DFT results

TiPd3Si3Ge in Pm
functional: GGA-PBE
average volume per atom: 15.5 Å³/atom

Pb2ZrHfO6 (lead zirconium hafnium oxide) in Pmm2
functional: r²SCAN
average volume per atom: 14.5 Å³/atom

Ga4Al2PAs5 in Cm, under biaxial strain of +3% in the (100) plane
functional: PET-OMat-S (machine-learned potential)
average volume per atom: 24.3 Å³/atom

wurtzite indium arsenide
functional: MS2
average volume per atom: 28.3 Å³/atom
expt.: InAs (F-43m): volume = 27.79 Å³/atom (diffraction)

wurtzite SiGe in P63mc
functional: GFN1-xTB (tight binding)
average volume per atom: 23.2 Å³/atom

In2ScAlN4 in Cm, -1% uniaxial strain along [100]
functional: r2SCAN+rVV10
average volume per atom: 13.8 Å³/atom

CdZnS2 in R3m
functional: Stillinger-Weber (force field)
average volume per atom: 22.2 Å³/atom

HfW3C2 (hafnium tungsten carbide) in P63/mmc
functional: GGA-PBEsol
average volume per atom: 13.2 Å³/atom